When a D022 Al3V(100) slab (7.5 Å thin film) is calculated with GGA-PBE, the net spin moment is 0.1 μB/atom.

When Ge3CSi6 [No. 8] is calculated with GGA-PBE, the average volume per atom is 19 A^3/atom.

When a neutral Pd vacancy in FeCoPd [I4mm] (27-atom cell, from the pure elements) is calculated with GGA-PBE, the formation energy is 1.8 eV.

When a NbYO4(001) slab [No. 13] (7.9 Å thin film) is calculated with PBE0@PBE, the calculated VBM–CBM gap is 6.4 eV. Experiment gives bulk NbYO4 (C2/c) an optical gap of 4.3 eV (luminescence excitation spectrum).

We ran LDA on a beta-Si3N4(0001) slab [No. 176] (7.3 Å thin film) and found that its ionization potential (IP) is 5.9 eV.

When SiGeAs2O [No. 4] is calculated with MACE-MPA-0 (machine-learned potential), the enthalpy of formation is -0.6 eV per atom.

We ran GGA-PBE on the (10-10) surface of wurtzite BP [P63mc] (16.6 Å film) and found that its average nearest-neighbour interatomic distance is 1.935 Å, its distance between the top and bottom atomic planes of the slab is 14.79 Å and its separation of the closest pair of atoms is 1.830 Å.

We ran GGA-PBEsol on a CuPt-ordered Ga2PAs(11-20) slab (5.8 Å thin film) (remark: doubtful: it includes the strain energy of another functional's geometry) and found that its γ_surf is 0.8 J m⁻².

When N_i (q = 0) in AuSrSi3 [No. 107] (25-atom supercell, +0.75% in-plane biaxial strain, (001)-oriented in the ordered crystal's frame) is calculated with GGA-PBEsol, the DOS near EF (about ±0.4 eV) is 0.277 states/eV per atom.

When Vac_O (q = 0) (next to 1 Ag and 3 Fe) in Fe4InAgO8 [No. 119] (28-atom supercell) is calculated with GGA-PBEsol (remark: doubtful: the moment doesn't fit the electron count, so bands are partly filled on this k-mesh), the total spin moment ms of the cell is 2.567 μB and the largest local magnetic moment (spin contribution) is 3.698 μB.

We ran HSEsol on Vac_O (q = 0) in GaBiO3 [No. 161] (30-atom supercell) and found that its calculated maximum bandgap in the neighbourhood of the Fermi energy is 2.451 eV and its calculated HOMO-LUMO energy gap ΔEHL is 2.451 eV.

We ran GGA-PBE on Vac_Mo (q = 0) in 2H-MoS2 [No. 194] (supercell of 24 atoms, under sulfur-rich conditions) (remark: doubtful: it includes the strain energy of another functional's geometry) and found that its formation energy is 3.9 eV.

When a ZnMgO2(11-20) slab [No. 166] (4.5 Å thin film) is calculated with GGA-PBEsol, the calculated VBM–CBM gap is 0.3 eV. Experimentally, ZnMgO2 (alloy, P63mc) has a band gap of 4.5 eV (film).

We ran PBE+D3(BJ) on Bi_Nb in WNbSe3Te [No. 156] (substituted fraction x = 1/4) and found that its unit-cell parameter a is 3.386 Å, its lattice parameter c is 13.42 Å, its average nearest-neighbor distance at the 6-coordinate dopant site is 2.967 Å and its relative change in mean atomic volume is 2.850 %.

We ran GGA-PBEsol on rhombohedral Sb (-1% biaxial strain in the (0001) plane) (remark: doubtful) and found that its DOS near EF (about ±0.4 eV) is 0.219 states/eV per atom.

We ran vdW-DF-C09 on Vac_Si (q = 0) in Si (supercell size: 32 atoms, reference: pure elements) (remark: doubtful: it includes the strain energy of another functional's geometry) and found that its formation energy is 3.4 eV. Experiment gives Si (Fd-3m) a vacancy formation energy of 4 eV (high-purity bulk, annealed in hydrogen).

When Ru [No. 225] is calculated with GGA-PBE, the DOS near EF (about ±0.2 eV) is 1.114 states/eV per atom and the avg. Fermi velocity vF is 6.648 10⁵ m/s.

When a Zn2MgO3(001) slab [No. 71] (13.5 Å thin film) is calculated with GGA-PBEsol, the electron affinity is 4.9 eV.

We ran GGA-PBEsol on Si_Al in Al2GaAs3 [No. 71] (doped with 25% silicon) and found that its DOS near EF (about ±0.4 eV) is 0.400 states/eV per atom.

When an AlGaTi2(110) slab [No. 47] (4.6 Å thin film) is calculated with GGA-PBE, the γ_surf is 1.7 J m⁻².

We ran GGA-PBE on the (100) surface of WMoSi4 [C2/m] (8.1 Å film) and found that its workfunction is 4.4 eV.

We ran r2SCAN+D3(BJ) on a neutral In vacancy in InGa2P3 [P63mc] (36-atom cell) and found that its largest local magnetic moment (spin contribution) is 0.380 μB.

We ran PBE+D3 on Ge substituting for P (site 5 of 5) in In6P5As [P3m1] (1 in 15) (remark: doubtful: it includes the strain energy of another functional's geometry) and found that its substitution energy is 1.4 eV.

We ran LDA on A15 Mo3Al [Pm-3n] and found that its Poisson's ratio from the Hill-averaged bulk and shear moduli is 0.274, its aggregate compressional wave velocity VP is 6.909 km/s, its polycrystalline shear wave velocity is 3.852 km/s and its Debye temperature from elastic constants is 520.9 K.

When a MnP-type ZrTe(001) slab (7.0 Å thin film) is calculated with PET-OMat-S (machine-learned potential), the γ_surf is 0.5 J m⁻².

When Ga2C3N6 [No. 167] is calculated with GGA-PBEsol, the enthalpy of formation is 0.0 eV per atom.

We ran LDA on Pt_Co in Co2Fe5 [No. 69] (biaxially strained by +1.2% in the (001) plane ({110} in cubic notation), 25% replaced by platinum) and found that its DOS near EF (about ±0.4 eV) is 1.145 states/eV per atom, its spin polarization P close to the Fermi level is -22.13 %, its total spin moment ms of the cell is 29.76 μB and its largest local magnetic moment (spin contribution) is 2.611 μB.

We ran r²SCAN on Lu_Ru (q = 0) (site 1 of 2) in Ru3LuC [No. 65] (+2.4% biaxial strain in the (110) plane of the ordered structure, 30-atom supercell, referenced to the pure elements) (remark: doubtful: it includes the strain energy of another functional's geometry) and found that its formation energy is 0.4 eV.

We ran LDA on a ZnO(10-10) slab (8.4 Å thin film) and found that its ionization potential (IP) is 6.3 eV. In the lab, the (10-10) surface of ZnO (P63mc) shows an ionisation energy of 8 eV ((10-10) face).

When NaSb [No. 14] is calculated with B3LYP+D3(BJ) (remark: doubtful: the k-points may have missed a band edge, or a crossing of bands), the calculated maximum bandgap in the neighbourhood of the Fermi energy is 1.462 eV and the calculated HOMO-LUMO energy gap ΔEHL is 1.462 eV. In the lab, it shows a band gap of 0.82 eV.

When Ga2InSbAs2 [No. 156] is calculated with LDA, the DOS near EF (about ±0.4 eV) is 0.049 states/eV per atom.

We ran rev-vdW-DF2 on an isolated sheet of 2H beta-GaSe (number of layers: 3) and found that its ionization potential (IP) is 5.5 eV. Measurements on GaSe (P-6m2) find an ionisation energy of 5.4 eV (ultraviolet photoemission in ultrahigh vacuum).